Calculated properties

crystal; symmetry; system; functional; remark; calculated smallest direct gap [eV]; experiment
zinc-blende gallium(III) nitride; -; +2.4% biaxial strain in (001), no Poisson relaxation; DFT-PBE; -; 1.404; unstrained GaN (cubic, F-43m): band gap 3.3 eV
Al₂LaO₆Y; R32; (101̄0) in-plane biaxial strain of +1.5%; PBE0@PBE; doubtful: the cells may differ in a second way, such as a distortion that only some of them made, so their differences needn't come from the stated change; 6.914; -
ordered PbSe₀.₂Te₀.₈; R3̄m; -4.5% uniaxial deformation along [112̄0]; DFT-HSE06; -; 0.841; -
titania; Fd3̄m; -; GW (G₀W₀@PBE); -; 5.457; TiO2 (anatase, I41/amd): smallest direct gap 3.5 eV
GaAlAs2; Pmc21; -; HSE06@PBE; -; 1.872; -
ordered BiSbSe₁.₅Te₁.₅; Pm; (001) in-plane biaxial strain of -0.5%; DFT-HSE06; -; 0.470; -
Mg₅S₆Zn; C2/m; +2% strain along [100], no Poisson relaxation; HSE06@PBE; -; 3.092; -
sodium hexachloroniobate; -; ultrathin sheet, biaxial strain ε_∥ = +1.5%; HSE06@PBE; -; 4.010; -
TlScS2; P63/mmc; -; DFT-HSE06; -; 2.558; -
antimony(III) oxide; Fd3̄m; (001) in-plane biaxial strain of +0.5%; HSE06@PBE; -; 4.217; unstrained Sb2O3 (Pccn): band gap 3.32 eV (powder, UV-Vis diffuse reflectance)
CuGaO₈W₂; P2; +0.75% shear deformation between [001] and [010]; DFT-HSE06; -; 1.370; -
ordered In₀.₅Ga₀.₅P; R3m; lattice parameters set to InGaAs₂ values; DFT (LDA); doubtful: the gap is so narrow that the bands may be crossed or inverted; 0.127; unstrained In0.5Ga0.5P (R3m): band gap 1.8 eV (spontaneously ordered sample, approximate value)
CdSSeSn; -; ultrathin sheet, biaxial strain ε_∥ = -1.6%; DFT-PBEsol; -; 0.404; -
scandium aluminate; Cm; -2.4% uniaxial deformation along [100]; DFT-HSE06; -; 5.017; -
O₅SiW; I4mm; lattice parameters set to GeWO₅ values; DFT-PBEsol; -; 1.593; -
γ-gallium(II) selenide; -; (0001) in-plane biaxial strain of +2%; PBE+D3; -; 0.277; unstrained GaSe (R3m): band gap 2.0 eV